DFT results

rev-vdW-DF2 gives AgCl4 [C2/m] an atomic volume of 27.6 Å³/atom.

DFT-r2SCAN predicts that Sb2Te3 [R-3c] has an atomic volume of 36.3 Å³/atom. As measured, Sb2Te3 (R-3m) has a volume of 31.24 Å³/atom (diffraction).

DFT-HSE06 predicts that NiPtBa4 [C2/m] has an atomic volume of 45.3 Å³/atom.

DFT (LDA) gives SnAlTa4 [I422] an atomic volume of 17.5 Å³/atom.

DFT-r2SCAN gives V2NbTaPbO11 [R3m] (ε_biax = -2% in the (0001) plane) an atomic volume of 14.9 Å³/atom.

GFN1-xTB (tight binding) predicts that Ag5FCl4 [I4/mmm] has an atomic volume of 21.9 Å³/atom.

EAM (force field) gives Pt8MoTa [Cmmm] an atomic volume of 15.4 Å³/atom.

SG4 gives AuTi4Hf2Sb [Pm] an atomic volume of 17.8 Å³/atom.

HSE06+D3 predicts that SiCl3 [R-3] (pressure: 0.5 GPa) has an atomic volume of 29.1 Å³/atom.

MACE-MPA-0 (machine-learned potential) gives RbCs2AsF6 [Fm-3m] (ε_biax = +1.2% in the (110) plane) an atomic volume of 22.3 Å³/atom.

DFT-r2SCAN predicts that GaCoSc2Ge [C2/m] (uniaxially strained by -1.5% along [100]) has an atomic volume of 16.9 Å³/atom.

AM05 gives Sn4Ca2Ba [Immm] an atomic volume of 32.1 Å³/atom.

PET-OMat-S (machine-learned potential) predicts that Pt6CrY [P4/mmm] has an atomic volume of 16.3 Å³/atom.

DFT-r2SCAN predicts that Ni2MnAs [P4/mmm] (ε_biax = -0.8% in the (001) plane) (remark: doubtful) has an atomic volume of 12.1 Å³/atom.

PET-MAD-S 1.6 (machine-learned potential) gives Al7PAs2Sb4 [R3m] (pressure: 2 GPa) an atomic volume of 25.4 Å³/atom.

DFT-HSE06 gives La4SbTe3 [Cmmm] an atomic volume of 34.0 Å³/atom.

DFT-PBEsol gives Mo2TaSi2C5 [P3m1] an atomic volume of 11.9 Å³/atom.

GFN1-xTB (tight binding) gives Ge2C3 [C2/m] an atomic volume of 11.3 Å³/atom.

DFT-PBEsol predicts that In5BP4Sb2 [Pm] has an atomic volume of 25.4 Å³/atom.

PET-OMat-S+D3(BJ) (machine-learned potential) gives C3H9ClSi [P21/m] (ε_biax = +3% in the (100) plane) an atomic volume of 11.4 Å³/atom. In experiments on unstrained C3H9ClSi (P21/m), the volume is 11.72 Å³/atom (157 K, diffraction).

SG4 predicts that Ga5In2P5Sb2 [R3m] has an atomic volume of 23.8 Å³/atom.

DFT-PBEsol predicts that Co5NiCu [I4mm] has an atomic volume of 10.5 Å³/atom.

r2SCAN+rVV10 predicts that C18H10Cl2O2Te2 [P-1] has an atomic volume of 11.9 Å³/atom.

PET-OMat-S (machine-learned potential) gives In2Co [Fddd] (pressure: 7.5 GPa) an atomic volume of 17.3 Å³/atom. As measured, In2Co (Fddd) at ambient pressure has a volume of 18.46 Å³/atom (diffraction).